DFT results

Compound	Symmetry	System	Functional	Result	measured
α-GeSe	Pnma	on the r2SCAN+rVV10 structure	r²SCAN+rVV10 with independent particles and HSE06's gap, where absorption reaches 1 per μm	calculated optical (excitonic) gap 1.86 eV	band gap 1.2 eV (optical)
cubic cobalt diselenide	Pa-3, no. 205	-	GGA-PBE	spin magnetic moment μ_S on the cobalt atom 0.82 Bohr magnetons	-